Q: What does r2SCAN give for a neutral Sb_P center in Ga6PAs2Sb3 (space group No. 156) (48-site supercell, all Δμ = 0 relative to the elemental phases)?
A: The defect formation enthalpy ΔHf is 0.31 eV.

Q: What does PBEsol give for NbV3Mo2Si2 (space group Pmm2)?
A: The longitudinal sound velocity vl (polycrystalline) is 7.240 km/s, the shear sound speed (polycrystalline) is 4.059 km/s and the Debye characteristic temperature from elastic data is 560.7 K.

Task: estimate the PET-OMat-S (machine-learned potential) result for NiFe4Mn (space group No. 38).
Answer: isotropic shear modulus μ (Hill approximation) 67.77 GPa, Hill-averaged Young's modulus 170.7 GPa, Poisson's ratio νH in the Hill approximation 0.259, longitudinal sound velocity vl (polycrystalline) 5.066 km/s, shear sound speed (polycrystalline) 2.888 km/s and Debye characteristic temperature from elastic data 423.6 K

Q: What does RS-DDH give for a P_Te center in AgSrTeF (space group No. 129) (1/8 substitution)?
A: The calculated E_gap (HOMO-LUMO) is 0.000 eV and the max. atomic spin moment ms is 0.295 Bohr magnetons.

Q: What does r2SCAN give for a neutral Ag_In center (8-fold site) in In3Ag (space group No. 221) (24-atom simulation cell)?
A: The average outward breathing displacement of the defect's nearest neighbours is -0.125 Å and the maximum host-atom displacement Δr_max is 0.125 Å.

Q: What does r2SCAN give for an Al_Co center (site 3 of 3) in AgNi3Co4 (space group No. 115) (1/16 substitution)?
A: The D(E) averaged from about 0.4 eV below to about 0.4 eV above EF is 0.896 states/eV per atom, the spin polarization near EF is -67.02 %, the net μ_spin per cell is 34.51 Bohr magnetons and the max. atomic spin moment ms is 2.001 Bohr magnetons.

Task: estimate the HSE06 result for a (100)-oriented PdGdKO3 surface (space group No. 12) (slab thickness = 18.8 Å).
Answer: calculated Eg 2.45 eV

Task: estimate the r2SCAN+rVV10 result for a (110)-oriented GaCr2V2Se8 surface (space group No. 44) (slab thickness = 5.0 Å).
Answer: calculated Eg 0.00 eV

Task: estimate the r2SCAN result for a neutral Pb_Se center in SnPb3S3Se (space group No. 160) (32-site supercell, all Δμ = 0 relative to the elemental phases).
Answer: defect formation enthalpy ΔHf 3.22 eV

Task: estimate the PBEsol result for Ni3Pd (space group No. 166).
Answer: magnetic moment per atom 0.55 μB/atom
Experiment gives Ni0.75Pd0.25 (alloy, Fm-3m) a saturation moment per atom of 0.59 μB.

Q: What does GAM give for an Al_Zn center (site 2 of 3) in Zn9Mg2Ca (space group No. 12) (1/27 substitution)?
A: The D(E) averaged from about 0.4 eV below to about 0.4 eV above EF is 0.279 states/eV per atom.

Task: estimate the r2SCAN+D4+SOC result for Al2InAs2Sb (space group No. 119).
Answer: formation enthalpy -0.39 eV/atom

Q: What does BEEF-vdW give for a (100) slab of Sn4CaSe6 (thickness: approx. 9 Å, indexing: ordered cell, substitution: Te for outermost Se)?
A: The workfunction is 5.06 eV.

Task: estimate the LDA result for a (100) film of RbIn4I5 (about 11 Å thick ({310} on the underlying cubic axes), with Au for the outermost In).
Answer: calculated direct band gap 1.623 eV

Task: estimate the HSE06 result for a neutral V_Si center (site 1 of 2) in WNb3Si2C6 (space group No. 156) (36-atom simulation cell).
Answer: D(E) averaged from about 0.4 eV below to about 0.4 eV above EF 0.327 states/eV per atom

Task: estimate the rVV10 result for a Sb_Se center in Ge2SSe (space group No. 156) (1/9 substitution).
Answer: a-axis lattice constant 3.780 Å, c 7.953 Å, mean distance between the dopant and its 3 nearest neighbours 2.741 Å and volumetric strain based on volume per atom 0.046 %

Q: What does HSE06 give for Sb substituting for Si (site 2 of 7) in 21R-SiC (space group R3m) (3.57% Sb)?
A: The calculated maximum bandgap in the neighbourhood of the Fermi energy is 2.487 eV and the calculated E_gap (HOMO-LUMO) is 0.000 eV.
In experiments on undoped SiC (21R, R3m), the band gap is 2.86 eV (exciton energy gap, at 4.2 or 6 K).

Task: estimate the r2SCAN result for a neutral Hf-on-V antisite (4-fold site) in HfV6P4 (space group P-6m2) (33-atom cell).
Answer: average outward breathing displacement of the defect's nearest neighbours 0.106 Å and maximum host-atom displacement Δr_max 0.133 Å

Q: What does PBEsol give for a (10-10)-oriented InNiY surface (space group No. 189) (slab thickness = 6.4 Å)?
A: The workfunction is 3.09 eV.

Task: estimate the r2SCAN+rVV10 result for NiB (nickel monoboride) (space group No. 141).
Answer: mean atomic volume 7.9 Å³/atom
Experiment gives NiB (Cmcm) a volume of 8.02 Å³/atom (diffraction).

Q: What does PBEsol give for a (100)-oriented Ti3WC4 surface (space group No. 139) (slab thickness = 10.7 Å)?
A: The workfunction is 3.94 eV.

Task: estimate the r2SCAN result for CaRuO3 (calcium ruthenium trioxide) (space group No. 182).
Answer: bulk elastic modulus 119 GPa

Q: What does PBEsol give for a neutral v_W center in Ir2WV (space group No. 123) (32-atom simulation cell)?
A: The D(E) averaged from about 0.4 eV below to about 0.4 eV above EF is 0.872 states/eV per atom.

Q: What does PBEsol give for Pt substituting for Ta in L12 TaCo3 (space group Pm-3m) (1 in 8) (remark: doubtful: the cell isn't fully relaxed)?
A: The substitutional energy is 2.32 eV.

Task: estimate the r2SCAN result for a (001)-oriented RhSrAs surface (space group No. 198) (slab thickness = 9.7 Å).
Answer: D(E) averaged from about 0.2 eV below to about 0.2 eV above EF 0.462 states/eV per atom

Task: estimate the r2SCAN result for Pd3AgCu4In4 (space group P3m1).
Answer: D(E) averaged from about 0.4 eV below to about 0.4 eV above EF 0.320 states/eV per atom

Q: What does r2SCAN give for Cr5V4 (space group No. 139)?
A: The D(E) averaged from about 0.2 eV below to about 0.2 eV above EF is 0.741 states/eV per atom.

Q: What does r2SCAN give for Ga4Au4PdNi3Pt4 (space group No. 107)?
A: The D(E) averaged from about 0.4 eV below to about 0.4 eV above EF is 0.336 states/eV per atom and the mixing enthalpy with respect to P4mm PtPdAuGa and P4mm PtNiAuGa is 11.45 meV per atom.

Q: What does PET-MAD-S 1.6 (machine-learned potential) give for AgRaLiAs2 (space group No. 22)?
A: The mean atomic volume is 23.9 Å³/atom.

Q: What does PBEsol give for a Sb_Bi center in BiMoTi4 (space group No. 12) (1/6 substitution)?
A: The D(E) averaged from about 0.4 eV below to about 0.4 eV above EF is 0.889 states/eV per atom.

Task: estimate the PBEsol result for a neutral V_S center (site 5 of 7) in Pb5Mg3S7Se (space group No. 8) (48-atom simulation cell).
Answer: calculated E_gap (HOMO-LUMO) 0.000 eV

Task: estimate the LDA result for a (010)-oriented HgRbF2Br surface (space group No. 11) (slab thickness = 7.3 Å).
Answer: VBM depth below vacuum 6.57 eV